Within GGA-PBEsol, NbScSi2 in Pmn21 (remark: without LO-TO splitting) is found to have a highest zone-center phonon of 431 cm-1.
GaYN2 in P4/mmm was studied in PET-OMat-S (machine-learned potential) (remark: without LO-TO splitting), where its highest zone-center phonon equals 530 cm-1.
Within GGA-PBEsol, Sr2ZrPbO6 in Fm-3m (remark: without LO-TO splitting) is found to have a highest zone-center phonon of 797 cm-1.
Within GGA-PBEsol, Al2GaN3 in Immm (remark: without LO-TO splitting) is found to have a highest zone-center phonon of 645 cm-1.
zinc-blende gallium(III) nitride in F-43m (+0.5% strain applied along the [111] axis) was studied in GGA-PBEsol (remark: without LO-TO splitting), where its highest zone-center phonon equals 533 cm-1. In the lab, unstrained GaN (F-43m) shows a highest zone-centre phonon of 552 cm⁻¹.
Within GGA-PBEsol, RuIr in P4/mmm (+2.25% biaxial strain in the (001) plane, other dimensions held) (remark: without LO-TO splitting) is found to have a highest zone-center phonon of 152 cm-1.
Within MACE-MPA-0+D3(BJ) (machine-learned potential), GeHfO4 in Cmmm (remark: without LO-TO splitting) is found to have a highest zone-center phonon of 781 cm-1.
TiZrS4 in P-3m1 ((0001) plane strained biaxially by +2%) was studied in SevenNet-0+D3(BJ) (machine-learned potential) (remark: without LO-TO splitting), where its highest zone-center phonon equals 330 cm-1.
Within PET-OMat-S (machine-learned potential), InPdSi in I4mm (remark: without LO-TO splitting) is found to have a highest zone-center phonon of 237 cm-1.
Within MEAM (force field), rock-salt niobium(IV) carbide in Fm-3m (at 1.5 GPa) (remark: without LO-TO splitting) is found to have a highest zone-center phonon of 531 cm-1. Measurements on NbC (Fm-3m) at ambient pressure find a zone-centre TO phonon of 17 THz, or 567 cm⁻¹ (zone-centre optical mode, TO and LO not distinguished).
TiZrCa2O6 in Fm-3m was studied in GGA-PBEsol (remark: without LO-TO splitting), where its highest zone-center phonon equals 886 cm-1.
Within PET-OMat-S (machine-learned potential), RuCr3As4 in P2/m (remark: without LO-TO splitting) is found to have a highest zone-center phonon of 271 cm-1.
Sn5Ge3C4 in P3m1 was studied in MACE-MPA-0 (machine-learned potential) (remark: without LO-TO splitting), where its highest zone-center phonon equals 924 cm-1.
AlGaAsSb in P3m1 ((0001) plane strained biaxially by +0.8%) was studied in DFT-LDA (remark: without LO-TO splitting), where its highest zone-center phonon equals 323 cm-1.
Within PBE+D3, B2PN in P-4m2 ((001) plane strained biaxially by -2.4%) (remark: without LO-TO splitting) is found to have a highest zone-center phonon of 941 cm-1.
Within SevenNet-0 (machine-learned potential), Cu2HgO4 in I41/amd (remark: without LO-TO splitting) is found to have a highest zone-center phonon of 515 cm-1.